DFT results

| Compound | Symmetry | System | Method | Remark | Result | expt. |
|---|---|---|---|---|---|---|
| B2NP | R3m | neutral B-on-P antisite, 52-atom cell | PBEsol | doubtful | total magnetization of the cell 0.175 Bohr magnetons; max. atomic spin moment m_s 0.024 Bohr magnetons | - |
| AlTaO4 | C2/c | (010) surface, 5.0 Å film | PBEsol | - | surface energy γ 1.8 J m⁻² | - |
| N2NbTi(10-10) surface | P-3m1, #164 | 10.1 Å thick layer | PBEsol | - | electron work function 4.1 eV | - |
| beta-Li3PO4 | Pmn21 | - | HSE06 | - | calculated width of the largest electronic gap close to E_F 7.757 eV; calculated occupied-unoccupied gap 7.757 eV | Li3PO4 (Pnma): optical gap 8.37 eV (single crystal, 78 K, optical absorption edge at K = 100 cm-1) |
| HfNbC2 | R-3m | (11-20) surface, 9.7 Å film | rev-vdW-DF2 | - | electron work function 3.9 eV | - |
| AlHf11N16 | P-4m2, #115 | - | vdW-DF-C09 | - | calculated width of the largest electronic gap close to E_F 0.959 eV; calculated occupied-unoccupied gap 0.000 eV | - |
| Cu2InLaO4(010) surface | C2/m, #12 | 3.6 Å thick layer | PBE | - | surface energy γ 0.5 J m⁻² | - |
| Co3Cu2 | P-3m1, #164 | - | MACE-MPA-0 (machine-learned potential) | - | isotropic shear modulus μ (Hill approximation) 66.05 GPa; Hill Young's modulus E_H 174.4 GPa; C11 264.3 GPa; C12 135.9 GPa; C13 88.12 GPa; C33 304.8 GPa | - |